ThReB4 (No. 65), manganese at the rhenium position (Mn_Re), 1/4 substitution | PBEsol | substitutional energy: -0.08 eV
(100) ordered HgS0.2Te0.8 surface (No. 44), thickness t = 9.1 Å | PET-OMAD-S (machine-learned potential) | surface energy per unit area: 0.14 J m⁻²
WVS2Se2 (P-6m2), Sb substituting for Se, 1 in 8 | PBE+D3(BJ) (remark: doubtful) | total spin magnetic moment of the cell: 1.929 μ_B
MgSbSe3 (No. 148) | PET-MAD-S 1.6+D3(BJ) (machine-learned potential) | bulk modulus B0: 34 GPa
Ti3F6Br2Cl4 (No. 12) | PET-MAD-S 1.6+D3(BJ) (machine-learned potential) (remark: doubtful: the cell and its end members may not have kept one structure) | ΔE_mix vs. Cmmm TiF2Cl2 and Cmmm TiF2Br2: -1.659 meV/atom
Li2TiF6 (P42/mnm), (001) surface, 13.6 Å film | r²SCAN | electron affinity χ: 3.66 eV
Sc2InN3 (No. 164), zinc at the indium position (Zn_In), biaxial ε∥ = +3% in (0001) ({111} in cubic indices), 1/4 substitution | LDA | substitutional energy: 1.15 eV
(10-10) w-boron nitride surface, thickness t = 8.8 Å | PBE | electron affinity χ: 2.58 eV [lab value: BN (cubic, F-43m): electron affinity -0.3 eV]
ordered GaSe0.5S0.5 (No. 156), two-dimensional (2D) nanosheet, 1 ML | PBE+D3(BJ) (remark: doubtful) | electron affinity χ: 3.66 eV
(100) ordered Sn0.5Ge0.5O2 surface (No. 113), thickness t = 4.7 Å | PBE+D3(BJ) | computed minimum vertical band gap: 2.492 eV
WMoSTe3 (No. 8), two-dimensional (2D) nanosheet, 2 monolayers | LDA | computed minimum vertical band gap: 0.824 eV
Al6PAs5 (No. 6) | r²SCAN | formation energy: -0.65 eV atom⁻¹
IrRh2Al3 (No. 65), neutral aluminum antisite on the iridium site (Al_Ir), 24-atom supercell, referenced to the pure elements | MACE-MPA-0 (machine-learned potential) | formation enthalpy: 2.30 eV
(11-20) ordered Mg0.5Zn0.5Se surface (No. 160), thickness t = 8.1 Å | HSE06@PBE | electron affinity χ: 3.22 eV
ordered CuI0.75Cl0.25 (No. 215) | PBEsol | highest Γ-point phonon frequency of the simulation cell: 194.7 cm^-1 | ΔE_mix vs. F-43m CuI and F-43m CuCl: 21.50 meV/atom
4H-carborundum, neutral carbon antisite on the silicon site (C_Si) (site 2 of 2), 32-site supercell | PBE | average outward movement of the atoms coordinating the defect site: -0.181 Å | maximum host-atom displacement: 0.210 Å
ordered Cs0.25K0.75Br (No. 229), chlorine at the bromine position (Cl_Br), 1/16 substitution | LDA (remark: doubtful: it includes the strain energy of another functional's geometry) | substitutional energy: -0.22 eV
(0001) Nb3Te4 surface (No. 176), thickness t = 9.1 Å | PET-OMAD-S (machine-learned potential) | surface energy per unit area: 0.89 J m⁻²
ordered Ga0.25Al0.75N (No. 215), oxygen at the nitrogen position (O_N), 1/16 substitution | PBEsol (remark: doubtful) | total spin magnetic moment of the cell: 0.126 μ_B | maximum atom-resolved spin moment: 0.001 μ_B
(100) rutile vanadium(IV) oxide surface (No. 136), thickness t = 13.7 Å | vdW-DF-cx | magnetic moment: 0.33 μ_B/atom
VSe2 (P-3m1), sheet, 3 layers | PBE+D3(BJ) (remark: not the ground state) | magnetic moment: 0.14 μ_B/atom
ThCr2Si2-type LaCo2P2 (I4/mmm), Cl substituting for P, 25% Cl | SCAN | density of states within about 0.4 eV of the Fermi energy: 0.678 states/eV per atom
InGaSSe, germanium at the gallium position (Ge_Ga) in a sheet, 1/9 substitution | PBE (remark: doubtful: the moment doesn't fit the electron count, so bands are partly filled on this k-mesh) | total spin magnetic moment of the cell: 0.500 μ_B | maximum atom-resolved spin moment: 0.061 μ_B
LaIrP (I41md), (110) surface, 8.7 Å film | optB88-vdW (remark: doubtful: it includes the strain energy of another functional's geometry) | surface energy per unit area: 1.29 J m⁻²
Zn2SnSiO6 (No. 148) | MACE-MPA-0 (machine-learned potential) | formation energy: -1.88 eV atom⁻¹
(110) Ru2HgSi surface (No. 123), thickness t = 4.1 Å | PBEsol | average distance from each atom to its closest neighbor: 2.535 Å | z_max − z_min of the slab's atomic positions: 2.425 Å | separation of the closest pair of atoms: 2.411 Å
Zr4CdAlC2 (No. 187), tin at the aluminum position (Sn_Al), -0.75% biaxial strain in the (0001) plane, 1/4 doping | PET-OMAD-S (machine-learned potential) | substitutional energy: -0.85 eV
ordered Hf0.25Zr0.75N (No. 65) | SCAN | density of states within about 0.4 eV of the Fermi energy: 0.316 states/eV per atom
CoNiAsP (No. 25) | PET-OMat-S (machine-learned potential) | V/N: 13.1 Å3/atom
(100) TaNi3 surface (No. 59), thickness t = 10.6 Å | PBE | surface energy per unit area: 2.21 J m⁻²
double perovskite Ba2ScNbO6 (Fm-3m) | r²SCAN | cell length a: 8.245 Å [lab value: a = 8.234 Å (X-ray powder diffraction)]
(11-20) CuPt-ordered In0.5Ga0.5Sb surface, thickness t = 6.8 Å | r²SCAN | surface energy per unit area: 0.49 J m⁻²